Calculated properties

crystal; space group; system; measured; method; remark; result
parallel two-layer stack with GaSe (AbbA) below and MgBr2 (BcA) above; -; bottom-up stacking notation, uppercase anions, strained into a commensurate 1×1 cell; -; rev-vdW-DF2 with spin-orbit coupling; not checked against measurements; "valence band edge Ev relative to the upper vacuum level (at fractional position 0.21 along the line from Γ to K) -5.818 eV; VBM weight on layer 1 from the bottom 96 %; VBM weight on layer 2 from the bottom 4 %; zone-center conduction-band minimum (CBM) measured from the upper-surface vacuum level -4.076 eV; layer-projected weight of the conduction band minimum (CBM) on layer 1 from the bottom 97 %; layer-projected weight of the conduction band minimum (CBM) on layer 2 from the bottom 3 %"
trinickel silicide (Ni3Si); #221; Ge interstitial; -; optB86b-vdW on r2SCAN geometries; "not checked against measurements; it pushes an atom of Si off its site"; solution energy of Ge relative to bulk Ge 3.44 eV
P-doped rutile TiO2 (4 P on Ti sites and 1 Ti vacancy per 12 formula units); -; space group C2, lowest-energy configuration sampled, fully relaxed at zero pressure, a ≤ b in the parent rutile frame; -; LDA; "the same calculation in r2SCAN+rVV10 missed its lab check; the rutile cell is partly reconstructed; undoped rutile TiO2 comes out much too soft"; "soft TO mode frequency for E ∥ a 197 cm⁻¹; soft-mode frequency (E ∥ b) 313 cm⁻¹; soft-mode wavenumber along c 210 cm⁻¹; fraction of the a-axis ionic permittivity due to the soft mode 0.11; soft-mode fraction of the ionic dielectric constant along b 0.17; soft-mode dielectric strength normalised to the sum over all polar phonons (E ∥ c) 0.11"
the aqueous conversion of [CuF3(H2O)3] (octahedral, triplet) to [CuF3(H2O)2] (square pyramidal, singlet); -; balanced by liquid water; -; PBE0-D3(BJ)/SMD//B3LYP-D4 with no outer waters; not checked against measurements; standard Gibbs free energy change at 25 °C 20.2 kJ mol⁻¹
one adsorbed Hf atom on an Rh(110) substrate; -; -; -; r2SCAN+rVV10; "this method missed its lab check on barriers; the adatom is metastable, as it's lower once it enters or rearranges the surface; the slab's magnetism may be an artefact"; "Ed (hopping, easiest direction) 0.245 eV; second-lowest directional hopping barrier for surface diffusion 1.796 eV; exchange-mechanism migration barrier of the adatom at the surface 0.343 eV"
amorphous In-Ga-Zn oxide (In:Ga:Zn = 3:1:2); -; "O atom (bonded to 4 In; 3.90 Å from the defect) at an O vacancy with one H 3.6 Å away (charge -1; as H on metal; the missing O was bonded to 3 In and 1 Ga; the metals nearest to the vacant site are Zn at 1.5 Å, Ga at 1.6 Å, In at 2.5 Å, Zn at 2.8 Å and Zn at 3.5 Å)"; -; LAK on r2SCAN geometries; "such values missed their lab check; a learned potential made the glass; it may ionize in a larger cell; metals trap two of the electrons, and in HSE06 such forms are almost never as stable as charge +1"; C_Q(¹⁷O) 4.52 MHz
amorphous Ga-Zn oxide (Ga:Zn = 1:2); -; O atom (bonded to 3 Ga at 1.84 to 2.03 Å), defect-free, quenched sample 4; -; HSE06 on r2SCAN geometries; "such values missed their lab check; a learned potential made the glass"; C_Q(¹⁷O) 5.02 MHz
bare (110)-oriented molybdenum surface; -; "Si atom (in CH3Si; bonded to C, and to 4 Mo of the surface) of reacted SiMeCl3 (split into CH3Si (on Mo) and 3 × Cl (on Mo)), surface concentration Γ = 0.89 nm⁻²"; -; PBEsol ΔSCF on r2SCAN+rVV10 geometries; "not checked against measurements; other products may be lower"; core-level Si 2p3/2 binding-energy shift (relative to Si bonded to C and 3 Cl in gaseous SiMeCl3, after adding the adsorbate-free surface's work function) -5.30 eV
A-lanthanum sesquioxide; -; Fe substituting for La, total spin moment of 7 μB in the +2 charge state and 6 μB in the +1 charge state; -; r2SCAN; "the spin is unsure; one vibration describes it poorly; from an extrapolated curve; such values missed their lab check"; Huang-Rhys parameter for charge state +2, from the relaxed geometry of charge state +1 31
Si₂Ge-back-bonded Ge dangling bond near the interface of SiO2 with strain-free Si0.5Ge0.5(001); -; 0.5 Å into the Si0.5Ge0.5 from interface 2, total charge 0, reaction: Ge-H → bare Ge + H in a nearby bond; -; HISS; "one path at one site in one model; the climb out of an intermediate well exceeds this barrier; more than one step, with one saddle converged; the products have a lower arrangement; the same calculation in HSE06 missed its lab check"; reverse energy barrier 0.39 eV
Pd_4 on clean TiC(100); -; most stable configuration found, no reaction with the surface; -; RPBE; the same calculation in r2SCAN+rVV10 missed its lab check; "island binding energy per atom with respect to well-separated adatoms (> 0 if bound) 0.28 eV; reaction energy for cluster(N) → cluster(N−1) + isolated adatom, all adsorbed 0.44 eV; per-atom atomization energy of the supported cluster, to free atoms and the bare surface 2.83 eV; E_2 + E_2 − EN (adsorbed clusters, N the total number of atoms) 0.48 eV"
oxygen vacancy near the a-Hf0.5Zr0.5O2/a-SiO2 interface; -; 0.8 Å into the amorphous SiO2 from interface 1, total charge +1, reaction: H in the O vacancy → the vacancy + H on a nearby anion; -; r2SCAN + harmonic transition-state theory; "one path at one site in one model; only H's modes are counted; no tunnelling; not checked against measurements"; "ratio of forward rate constants for H and D, kf(H)/kf(D), at 125 °C 2.6; ratio of forward rate constants for H and D, kf(H)/kf(D), at 400 °C 1.9; KIE (kH/kD) of the reverse reaction at 125 °C 4.3; KIE (kH/kD) of the reverse reaction at 400 °C 2.5"
scandium trialuminide (Al3Sc); #221; L1_2 structure, at a hydrostatic pressure of 8 GPa; Al3Sc (L12 ordered cubic, Pm-3m) at ambient pressure: a = 4.103 Å (300 K); r2SCAN; -; lattice parameter along the a axis 3.984 angstrom
perovskite CaTiO3 with 2 Nd for Ca and 1 Ca vacancy in 8 formula units; -; lowest arrangement found, stress-free, space group Pmm2; -; r2SCAN+rVV10; not checked against measurements; "average bond length at the Ca sites 2.440 angstrom; shortest Ca bond length 2.286 angstrom; Ca-site ECoN 6.9; Δr_max(Ca) from the ideal site 0.41 angstrom; average bond length at the Nd sites 2.548 angstrom; shortest Nd bond length 2.482 angstrom"
amorphous InZnO_x (In/Zn = 2/1); -; "O atom (bonded to 2 In and 2 Zn; 3.26 Å from the defect) at an O vacancy (charge +2; the missing O was bonded to 1 In and 3 Zn; nearest metals Zn at 1.9 Å, Zn at 2.3 Å, Zn at 2.4 Å, In at 2.5 Å and In at 3.3 Å)"; -; LAK on r2SCAN geometries; "such values missed their lab check; a learned potential made the glass"; C_Q(¹⁷O) 1.74 MHz
6-layer WSe2 slab with layer registry AbA BcB CaC AbA CaC BcB, anions in capitals; -; site letters run upward through the stack, cations lowercase and anions uppercase; -; HSE06 on r2SCAN+rVV10 geometries; not checked against measurements; "layer-projected weight of the conduction band minimum (CBM) on layer 5 from the bottom 9 %; layer-projected weight of the conduction band minimum (CBM) on layer 6 from the bottom 4 %"
the reaction Si3H8* → SiH3SiH2SiH2* + H* on Si-terminated PtSi(011) (axes b < a < c) precovered with 15.8 Si per nm²; -; 1.58 nm² cell; -; RPBE//rev-vdW-DF2; the search may have missed a lower arrangement of the layer; Ea,app (from the gas-phase reactant) 1.06 eV
amorphous phase of In-Ga-Zn-O with 2:1:1 cation stoichiometry; -; "O atom (bonded to 1 In, 1 Ga and 1 Zn; 2.67 Å from the defect) at interstitial H (charge -1; as a hydroxyl; nearest metals Ga at 2.4 Å, In at 2.5 Å, Ga at 2.7 Å, Zn at 2.7 Å and In at 2.7 Å)"; -; LAK on r2SCAN geometries; "such values missed their lab check; a learned potential made the glass; metals trap two of the electrons, and in HSE06 such forms are almost never as stable as charge +1; includes a lasting rearrangement of the glass"; C_Q(¹⁷O) 5.17 MHz
freestanding (100)-oriented tetragonal Hf0.5Zr0.5O2 (P42/nmc) thin film with a thickness of 12 cation layers; -; indices based on a 3.6 × 3.6 × 5.2 Å unit cell, layered Hf/Zr ordering, bare surfaces; -; r2SCAN+rVV10; not checked against measurements; "surface stress along the 5.18 Å cell edge (tensile positive) -6.37 N/m; magnitude of the surface shear stress along the 5.18 Å cell edge 0.13 N/m"
zinc-blende SiGe; -; Pt substituting for Si, an ordered alloy, charge +1, spin 1/2, about C3v symmetry, nucleus: Pt with 4 Ge at 2.42 to 2.43 Å, part of the defect and with the most spin; -; DD-PBE0 on HSE06 geometries; "transition-metal guests' couplings missed their lab check; sensitive to the k-mesh; the orbital term is left out, and may be large"; ¹⁹⁵Pt dipolar hyperfine constant A_dip (A∥ = A_iso + 2A_dip) 225 MHz
W at the Cu(111)/TiN(111) coincidence interface with Ti-terminated TiN; -; one solute atom per 0.66 nm², with TiN strained -2.4% and -2.4% to fit a 4:3 surface-cell match at 30° rotation; -; r2SCAN; "not checked against measurements; an idealized interface, with no sites tried inside the TiN"; lowest segregation energy, referenced to a substitutional site in bulk Cu (negative values favour segregation) -0.94 eV
reaction 2 Co(iPr-amd)2(g) + SiH2I2(g) → Co2Si(s) + 2 HiPr-amd(g) + 2 CH3CH(CH3)NCCH2(g) + 2 CH3CN(g) + C2H4(g) + 2 H2(g) + 2 HI(g); -; HiPr-amd: N,N'-diisopropylacetamidine, iPr-amd: N,N'-diisopropylacetamidinate; -; ωB97M-V with measured sublimation enthalpies and rev-vdW-DF2's formation energy of the solid; this method missed its lab check; reaction enthalpy at 298 K 4.49 eV
InGaZnO4; P2/m; W on In's site next to a vacancy of In, Ga and Zn ordered in rows, charge -1, spin 1/2, on the In site with 6 O at a mean 2.19 Å and the In site with 6 O at a mean 2.19 Å, about C1 symmetry, nucleus: W with 6 O at 1.81 to 2.16 Å, part of the defect and with the most spin; -; PBEsol on HSE06 geometries; "transition-metal guests' couplings missed their lab check; sensitive to the k-mesh; much of the isotropic part may be the PAW potential's error; the PAW potential made test molecules' isotropic parts too large; the orbital term is left out, and may be large; the isotropic part lacks core polarization"; isotropic component of the ¹⁸³W hyperfine interaction -41.3 MHz
Mg at the Σ5 (210)[001] symmetric tilt grain boundary in fcc Al; -; 1.12 at/nm² of solute; -; RPBE; the same calculation in r2SCAN missed its lab check; impurity segregation energy at its preferred segregation site, relative to its preferred site in bulk aluminum (negative if bound) -0.34 eV